{"formula": "rhombohedral Nb3Ti2Mo2", "sg": "#166", "xc": "PET-OMat-S (machine-learned potential)", "shear modulus (Hill average) [GPa]": 26.88, "Young's modulus (Hill average) [GPa]": 76.42, "elastic constant C11 [GPa]": 195.7, "elastic constant C12 [GPa]": 147.7, "elastic constant C13 [GPa]": 139.4, "elastic constant C33 [GPa]": 222.1}
{"formula": "cubic Sn3ZrO", "sg": "#221", "xc": "PBEsol", "lowest optical phonon at the zone centre (negative if imaginary) [cm⁻¹]": 85.07}
{"formula": "tetragonal AgZn5", "sg": "#123", "xc": "PBEsol", "bulk modulus [GPa]": 96}
{"formula": "trigonal VMo2TaSe8", "sg": "#156", "xc": "LDA", "net moment [μB per atom]": 0.06}
{"formula": "GdPd3B", "sg": "Pm-3m", "xc": "PBEsol", "remark": "doubtful", "volume [Å³ per atom]": 15.6, "experimental value": "volume = 14.25 Å³/atom (diffraction)"}
{"formula": "monoclinic RbCaVI2Cl4", "sg": "#5", "case": "FM state", "xc": "PBEsol", "volume [Å³ per atom]": 33.2}
{"formula": "tetragonal bismuth antimonate (BiSbO4)", "sg": "#141", "xc": "HSE06", "remark": "doubtful: it includes the strain energy of another functional's geometry", "energy of formation [eV per atom]": -1.16}
{"formula": "orthorhombic CaLaNi2Si4", "sg": "#38", "xc": "r2SCAN+rVV10", "density of states within about 0.2 eV of the Fermi level [states/eV per atom]": 0.389}
{"formula": "C3Si", "sg": "Pmma", "xc": "HSE06", "lattice constant a [Å]": 2.789, "lattice constant b [Å]": 2.800, "lattice constant c [Å]": 8.108, "density [g/cm³]": 3.363, "mean distance to the nearest neighbour [Å]": 1.683, "shortest distance from C to its first shell of neighbours [Å]": 1.631}
{"formula": "triclinic CuFeBr2I2", "sg": "#1", "case": "biaxially strained by -1% in the (001) plane", "xc": "MACE-MPA-0 (machine-learned potential)", "volume [Å³ per atom]": 36.7}
{"formula": "rhombohedral Ta4SiC5", "sg": "#160", "xc": "PET-OMat-S (machine-learned potential)", "remark": "doubtful: it includes the strain energy of another functional's geometry", "energy of formation [eV per atom]": 0.40}
{"formula": "tetragonal Co4Pt5Zn", "sg": "#123", "xc": "LDA", "energy of formation [eV per atom]": -0.14}
{"formula": "Ru2Ta2C3", "sg": "C2/m", "xc": "MACE-MPA-0 (machine-learned potential)", "shear modulus (Hill average) [GPa]": 98.04, "Young's modulus (Hill average) [GPa]": 253.7, "Poisson's ratio (Hill average)": 0.294, "longitudinal speed of sound in a polycrystal [km/s]": 5.241, "transverse speed of sound in a polycrystal [km/s]": 2.831, "elastic Debye temperature [K]": 415.1}
{"formula": "PtN2", "sg": "Pa-3", "case": "-0.8% biaxial strain in the (001) plane", "xc": "PBEsol", "energy relative to the unstrained cell [meV/atom]": 3.613, "mean in-plane stress, positive in tension [GPa]": -7.266}
{"formula": "MoW3Te8", "sg": "Imm2", "case": "-2% biaxial strain in the (010) plane", "xc": "r2SCAN+rVV10", "remark": "doubtful", "mean electron mass [electron masses]": 0.42}
{"formula": "orthorhombic TaRh2", "sg": "#71", "xc": "HSE06", "density of states within about 0.2 eV of the Fermi level [states/eV per atom]": 0.612, "mean Fermi velocity [10⁵ m/s]": 4.282}
{"formula": "tetragonal MoCo2Pt", "sg": "#139", "xc": "PBEsol", "energy of formation [eV per atom]": -0.10}
{"formula": "Co2PtNi", "sg": "P4/mmm", "case": "-1.6% biaxial strain in the (001) plane", "xc": "PBEsol", "strain normal to the (001) plane [%]": 1.678}
{"formula": "rocksaline MgMoN2", "case": "+3% (0001) biaxial strain, out-of-plane dimension fixed", "xc": "GW (G0W0@PBEsol)", "computed smallest direct gap [eV]": 1.955}
{"formula": "orthorhombic indium(III) antimonide (InSb)", "sg": "#53", "case": "+3% [001] uniaxial strain", "xc": "r2SCAN", "computed band gap [eV]": 0.00, "experimental value": "unstrained InSb (cubic, F-43m): band gap = 0.18 eV (300 K)"}
{"formula": "MgCd3Se4", "sg": "P-4m2", "xc": "HSE06", "computed band gap [eV]": 1.91}
{"formula": "ZnN", "sg": "F-43m", "xc": "rSCAN", "density of states within about 0.2 eV of the Fermi level [states/eV per atom]": 0.746, "mean Fermi velocity [10⁵ m/s]": 4.691}
{"formula": "tetragonal ordered LuW0.5Mo0.5", "sg": "#99", "xc": "BEEF-vdW", "energy of formation [eV per atom]": 0.16}
{"formula": "tetragonal Hf3Au", "sg": "#123", "xc": "PBEsol", "density of states within about 0.2 eV of the Fermi level [states/eV per atom]": 0.805, "mean Fermi velocity [10⁵ m/s]": 2.891}
{"formula": "orthorhombic ScWO4", "sg": "#65", "xc": "PBEsol", "energy of formation [eV per atom]": -2.69}
{"formula": "rhombohedral Fe3Co2Al3", "sg": "#160", "case": "pressure: 12 GPa", "xc": "PBEsol", "volume [Å³ per atom]": 10.6}
{"formula": "tetragonal Ti2Fe2Rh2ZnAl", "sg": "#115", "xc": "BEEF-vdW", "volume [Å³ per atom]": 13.4}
{"formula": "ramsdellite titania", "case": "-1.5% [010] uniaxial strain", "xc": "r2SCAN", "volume [Å³ per atom]": 11.2, "experimental value": "unstrained TiO2 (Pnma): volume = 11.43 Å³/atom (diffraction)"}
{"formula": "MnTiF6", "sg": "R-3", "xc": "HSE06", "largest spin moment on one atom [μB]": 4.476}
{"formula": "monoclinic Se3Te2", "sg": "#9", "case": "biaxially strained by +3.6% in the (001) plane", "xc": "DD-r2SCANH", "computed band gap [eV]": 1.59, "experimental value": "Te0.4Se0.6 (alloy, P3121): band gap = 1.25 eV (film, transmittance and reflectance)"}
{"formula": "monoclinic ZnBi2O6", "sg": "#5", "xc": "PET-MAD-S 1.6 (machine-learned potential)", "lowest optical phonon at the zone centre (negative if imaginary) [cm⁻¹]": 81.25}
{"formula": "tetragonal Mo2CrRhN", "sg": "#123", "xc": "HSE06", "remark": "doubtful", "computed band gap [eV]": 0.00}